formula  symmetry  system  method  remark  calculated smallest direct gap [eV]  experiment
Ga2InP3  P3m1, No. 156  [0001] axis strained by -3%, remaining dimensions unchanged  GLLB-SC  -  1.863  -
marcasite FeTe2  Pnnm, No. 58  -  PBE  doubtful: the gap is so narrow that the bands may be crossed or inverted  0.595  -
In3PAs2  P3m1, No. 156  -  HSEsol  -  0.579  In3PAs2 (alloy, F-43m): band gap 0.7 eV (0 K, transmission edge and photoluminescence)
Zn3Cd2MgSe6  P31m, No. 157  [1-100] axis strained uniaxially by +1.2%  HSE06@PBE  -  2.146  -
GaBAs2  P-4m2  -  HSE06@PBE  -  1.317  -
Zn3Cd3STe5  Cm, No. 8  (001) plane strained biaxially by -1%  HSE06@PBE  -  1.442  -
Ruddlesden-Popper Ba2SnO4  I4/mmm  +3% biaxial strain in the (110) plane  BLYP  -  1.796  -
Zn7MgO8  Pm, No. 6  [001] axis strained uniaxially by -1%  PBE  -  1.000  -
GaAl2P3  P3m1  -  HSE06  -  3.157  -
Al2SbPO8  P222, No. 16  -  HSE06@PBE  -  4.685  -
Ga2InN3  P3m1, No. 156  -  HSE06@PBE  -  1.404  -
ZrHfO4  Pmmn, No. 59  (001) plane strained biaxially by +1.6%, remaining dimensions unchanged  HSE06@PBE  -  6.106  -
In2Zn2CdO6  R3m, No. 160  (11-20) plane strained biaxially by -0.8%  PBEsol  -  0.370  -
GaInN2  P3m1, No. 156  (10-10) plane strained biaxially by -1%  HSE06@PBE  -  1.390  In0.5Ga0.5N (alloy, wurtzite, P63mc): band gap 1.75 eV (film, 295 K, optical absorption)
brannerite-type CdV2O6  C2/m  -  PBEsol  -  2.211  -
SnZnO2  P4mm, No. 99  -  HSE06@PBE  -  2.427  -
ZnHgTe2  P3m1, No. 156  -  PBE+D3  doubtful: the gap is so narrow that the bands may be crossed or inverted  0.085  -
GeSi3  R3m, No. 160  pressure: 4 GPa  GW (G₀W₀@PBE)  -  1.922  -
SbSeBr  Pnma, No. 62  -  GW (G₀W₀@PBE)  doubtful: the step to a band edge, which was taken from another method's bands, may not hold here  2.104  -
Tl2Ge2Cl3Br3  P-4m2, No. 115  pressure: 0.5 GPa  PBEsol  doubtful: the gap is so narrow that the bands may be crossed or inverted  0.117  -
TaBiBa2O6  R-3, No. 148  (0001) plane strained biaxially by +1.6%  PBEsol  -  2.431  TaBiBa2O6 (R-3): band gap 3.2 eV (film, 40 nm, optical absorption)
AlB3N4  Pmm2, No. 25  -  HSE06@PBE  -  4.261  -
Pb2LiO6I  Fm-3m, No. 225  (111) plane strained biaxially by +1.5%  HSE06@PBE  -  3.920  -
Be3Cd3S5Se  P3m1, No. 156  [0001] axis strained uniaxially by +1%  r2SCAN  -  2.021  -